Calculations on Al3Ga2BN6 [P3m1] with r2SCAN yield a mean electron mass of 0.29 m_e.
With PBE, we obtain for Lu3PtNi3Cd8 intermetallic [Fm-3m] a largest spin moment on one atom of 0.000 μB.
With rigid-ion Morse (force field), we obtain for rutile stannic oxide [P42/mnm] ((001) plane strained biaxially by -1.5%) a lowest optical phonon at the zone centre (negative if imaginary) of 155.0 cm⁻¹.
With MACE-MPA-0 (machine-learned potential), we obtain for ordered PbSn0.5Ge0.5 [P-4m2] a lowest optical phonon at the zone centre (negative if imaginary) of 23.24 cm⁻¹.
Calculations on Sc5BN6 [P3m1] with rev-vdW-DF2 yield a mean electron mass of 0.36 m_e.
Calculations on a freestanding sheet of WMo2SnTe8 (tungsten molybdenum tin telluride) (in-plane uniaxial ε = +2.25%, ⊥ shortest lattice translation) with PBE+D3(BJ) yield a theoretical band gap of 0.00 eV.
Calculations on rhombohedral germanium monoselenide [R3m] with PBEsol yield a bulk modulus of 50 GPa. When GeSe (Pnma) is measured, the bulk modulus is 37.9 GPa.
Calculations on SrMgFeH6 (strontium magnesium iron hydride) [F-43m] with MACE-MPA-0+D3(BJ) (machine-learned potential) (remark: without LO-TO splitting) yield a top optical phonon of 1871 cm-1.
Calculations on rock-salt lead(II) selenide [Fm-3m] with SevenNet-l3i5 (machine-learned potential) yield a bulk modulus of 46 GPa. Experimentally, it has a bulk modulus of 54 GPa (cubic, from elastic constants).
With PBE, we obtain for AuCuSnSb (gold copper tin antimonide) [P3m1] a resistivity times mean free path, ρλ (in the basal plane) of 9.946 10⁻¹⁶ Ω m² and a resistivity times mean free path, ρλ (along c) of 13.41 10⁻¹⁶ Ω m².
Calculations on Au3Na5O4 [I4/mmm] with PBE yield a volume of 16.4 Å³/atom.
Calculations on K2HgSnI6 (potassium mercury tin iodide) [P4/mmm] with PBEsol yield a density of states within about 0.2 eV of the Fermi level of 0.145 states/eV per atom.